Computed values

Compound; Symmetry; System; Functional; Remark; Result; experiment
In5GaTe6; -; sheet; PBEsol; -; "⟨d_NN⟩ 2.730 angstrom; out-of-plane distance between the outermost atoms 5.445 angstrom; unit-cell parameter a 7.356 angstrom; average Te-site bond length (3 nearest neighbors) 2.809 angstrom"; -
Ag2Hg; P-6m2; -; r2SCAN; doubtful: it includes the strain energy of another functional's geometry; enthalpy of formation 0.1 eV/atom; -
In2ScAlO6; R-3; -; SevenNet-l3i5 (machine-learned potential); -; "isotropic shear modulus μ (Hill approximation) 81.21 GPa; isotropic Young's modulus in the Voigt–Reuss–Hill (VRH) scheme 205.7 GPa; elastic stiffness c11 315.0 GPa; elastic stiffness c12 127.6 GPa; elastic stiffness c13 66.15 GPa; elastic stiffness c33 214.6 GPa"; -
CdMnTi2O6; R3; +3.6% shear strain between [11-20] and [0001]; PBE; -; "⟨d_NN⟩ 1.942 angstrom; minimum first-shell coordination distance d_min of Ti 1.879 angstrom; longest Ti–neighbour distance in the first coordination sphere 2.140 angstrom"; -
ZrSiO4; F-43m; -; HSE06@PBE; -; calculated direct gap E_g,dir 6.453 eV; -
B3PAsSb; P3m1; -; PBE0@PBE; -; calculated bandgap energy 1.8 eV; -
CuFeOSe; P3m1; -; PBE; not the ground state; net magnetization 1.1 μB per atom; -
zinc-blende aluminum phosphide; -; on the lattice of GaP; PBE; -; "direction-averaged optical dielectric constant 8.154; zero-frequency electronic refractive index (directional average) 2.856; birefringence n_∥ − n_⊥ relative to the optic axis 0.000"; "unstrained AlP (F-43m): refractive index 3.027 (at 506 nm, at the band gap energy); unstrained AlP (sphalerite, F-43m): electronic permittivity 7.5 (derived from refractive index measurements)"
GeSi3C4; Pmm2; -3% biaxial strain in the (001) plane; r²SCAN+rVV10; -; "longest C–neighbour distance in the first coordination sphere 1.662 angstrom; ε_zz (z normal to the (001) plane) 0.122 %"; -
Ca2CrNiO6; P4/mmm; -; BLYP; doubtful; maximum site-projected spin moment 0.756 μB; -
SiPCl; Ima2; -; PBE+D3(BJ); -; total (electronic + ionic) dielectric constant 25; -
perovskite potassium nickel trifluoride; Pm-3m; -; LDA; doubtful; calculated bandgap energy 0.0 eV; band gap 6.2 eV (cubic perovskite, approximate value)
Y2Fe17C2; C2/m; -; PBE; -; net magnetization 1.7 μB per atom; -
InAl3B2N6; P3m1; on the lattice of GaAl3B2N6; PBE; -; calculated direct gap E_g,dir 1.125 eV; -
rock-salt lead telluride; -; +1.2% uniaxial strain along [001]; LDA; doubtful; "direction-averaged optical dielectric constant 32.69; zero-frequency electronic refractive index (directional average) 5.718"; "unstrained PbTe (Fm-3m): electronic permittivity 33 (300 K); unstrained PbTe (rock salt, Fm-3m): refractive index 5.7 (300 K)"
cubic barium titanate; Pm-3m; +2% uniaxial strain along [001]; PBE; -; CBM effective mass 0.62 mₑ; unstrained BaTiO3 (P4mm): electron mass 6.5 m_e
YHg; Pm-3m; -; PBE; -; bulk modulus B_0 65 GPa; -
zirconium titanate; P2_1/m; +1.5% biaxial strain in the (100) plane; PBE; -; "elastic strain energy 4.463 meV/atom; mean in-plane stress σ_∥ (positive = tensile) 4.249 GPa"; -
Ge2Si; P3m1; -; MACE-MPA-0 (machine-learned potential); -; mean atomic volume 22 Å3/atom; -
AlB7N8; Amm2; -; r2SCAN; -; calculated direct gap E_g,dir 3.415 eV; -
CrMoO6; P4/mmm; -; PBE; -; "density of states N(E) averaged over approximately E_F ± 0.2 eV 0.515 states/eV per atom; spin polarisation near the Fermi level -21.80 %; maximum site-projected spin moment 0.120 μB"; -
KBiHf2O6; Amm2; +1.5% biaxial strain in the (001) plane; PET-OMAD-S (machine-learned potential); -; mean atomic volume 14 Å3/atom; -
AsSbSeTe2; R3m; -; PBE+D3(BJ); -; enthalpy of formation -0.1 eV/atom; -
ScInN2; P4/mmm; at 1.5 GPa; PBEsol; -; mean atomic volume 12 Å3/atom; -
L10 FeNi; P4/mmm; +2% biaxial strain in the (001) plane; AM05; -; net magnetization 1.6 μB per atom; unstrained Fe0.5Ni0.5 (alloy, Fm-3m): saturation moment per atom 1.65 μB (magnetisation)
aluminum tantalate; Cmmm; at 3 GPa; PBEsol; -; mean atomic volume 10 Å3/atom; AlTaO4 (C2/m) at ambient pressure: volume 11.73 Å³/atom (diffraction)
anti-Ruddlesden-Popper Ca4Sb2O; I4/mmm; on the lattice of Ca4Bi2O; r²SCAN+rVV10; -; "elastic stiffness c33 85.06 GPa; elastic stiffness c44 31.81 GPa; ν (Hill average) 0.203; polycrystalline P-wave velocity 5.002 km s⁻¹; S-wave velocity of the polycrystalline material 3.055 km s⁻¹; Debye characteristic temperature from elastic data 338.6 K"; -
Zr2HfO6; P-3m1; -; PBE; -; enthalpy of formation -3.4 eV/atom; -
1T-HfS2; P-3m1; +0.8% biaxial strain in the (0001) plane; PBEsol; -; calculated bandgap energy 0.8 eV; HfS2 (P-3m1): band gap 1.96 eV (n-type)
Nb3N2; R-3m; +3% biaxial strain in the (0001) plane, other dimensions held; PBE; -; "⟨d_NN⟩ 2.211 angstrom; minimum first-shell coordination distance d_min of Nb 2.199 angstrom; longest Nb–neighbour distance in the first coordination sphere 2.260 angstrom"; -
TiRuO4; P2_1/c; -; BLYP; -; net magnetization 0.0 μB per atom; -
NbWS4; -; ultrathin sheet, +2% uniaxial strain in its plane, at right angles to a shortest lattice vector; PBEsol; -; "unit-cell parameter a 3.215 angstrom; b-axis length 5.723 angstrom; ⟨d_NN⟩ 2.417 angstrom; out-of-plane distance between the outermost atoms 3.112 angstrom; minimum first-shell coordination distance d_min of Nb 2.438 angstrom; longest Nb–neighbour distance in the first coordination sphere 2.480 angstrom"; -